Formula; Space group; System; Functional; Remark; Result; observed
RuNi₃Ge₂Si₂; Pm; -; PBE; -; electronic DOS in a window of about ±0.2 eV centered on the Fermi energy 0.276 states/eV per atom; -
B₃PAs₂; Imm2; (100) biaxial strain, ε∥ = +2.4%, ε⊥ = 0; rev-vdW-DF2; -; frequency of the lowest Γ-point optical mode (negative values denote imaginary frequencies) 179.6 cm^-1; -
ordered Mg₀.₅Zn₀.₅O; R3m; +1.2% uniaxial deformation along [112̄0]; PBE; -; static dielectric constant 8; -
Ta2NbSi6; C222; -1% biaxial strain in the (001) plane; r2SCAN; -; "electronic DOS in a window of about ±0.2 eV centered on the Fermi energy 0.323 states/eV per atom; strain energy 4.060 meV per atom; avg. in-plane stress (+ = tension) -4.525 GPa"; -
MgZn2O3; P3m1; -1% biaxial strain in the (0001) plane; PBEsol; without LO-TO splitting; top zone-centre optical mode 631 cm^-1; -
BAlN₂; Cm; -; PBE; -; mean B-site bond distance (CN = 4) 1.662 Å; -
InGa4AlAs6; Cm; -; PET-OMat-S (machine-learned potential); without LO-TO splitting; top zone-centre optical mode 334 cm^-1; -
CaAl2HfO6; Imm2; -; PBEsol; -; "unit-cell edge length a 5.209 Å; unit cell dimension b 7.395 Å; c-axis length 5.129 Å; density 6.194 g/cm³; nearest-neighbor distance averaged over all atoms 1.933 Å"; -
Ca₃PF₃; Pm3̄m; -; SevenNet-0 (machine-learned potential); without LO-TO splitting; top zone-centre optical mode 388 cm^-1; -
MgZnSnO₄; Imma; P = 3 GPa; PBEsol; -; mean atomic volume 12 Å³/atom; -
Ti₂PtNiSi₄; Pm; -0.8% (001) biaxial strain; PBE; -; calculated bandgap energy 0.0 eV; -
RuCo₅; P3̄m1; -3.6% (0001) biaxial strain; LDA; -; "electronic DOS in a window of about ±0.4 eV centered on the Fermi energy 1.161 states/eV per atom; electron spin polarization in an energy window around EF -23.47 %; maximum site-projected spin moment 1.534 μB"; -
HfPt₆Si₆; P6/mmm; P = 5 GPa; PBEsol; -; "unit-cell edge length a 5.404 Å; c-axis length 7.686 Å; density 12.96 g/cm³; nearest-neighbor distance averaged over all atoms 2.475 Å; distance from hafnium to the closest atom in its first coordination shell 2.642 Å; longest Hf bond length in the first coordination shell 2.642 Å"; -
In3AlGa2P3As3; P31m; P31m order with 33% unlike pairs; HSEsol; -; calculated bandgap energy 0.6 eV; -
ordered Sn₀.₅Ge₀.₅O₂; Cmmm; +1% (001) biaxial strain; PBE+D3(BJ); -; "strain energy 1.994 meV per atom; avg. in-plane stress (+ = tension) 3.123 GPa"; -
ScAlO3 perovskite; Pnma; -; PBEsol; -; "unit-cell edge length a 5.226 Å; unit cell dimension b 7.209 Å; c-axis length 4.925 Å; density 4.294 g/cm³; nearest-neighbor distance averaged over all atoms 1.926 Å; distance from aluminum to the closest atom in its first coordination shell 1.885 Å"; a = 5.232, b = 7.205, c = 4.937 Å (283 K, diffraction, on the paper's own axes), density 4.28 g/cm³ (perovskite)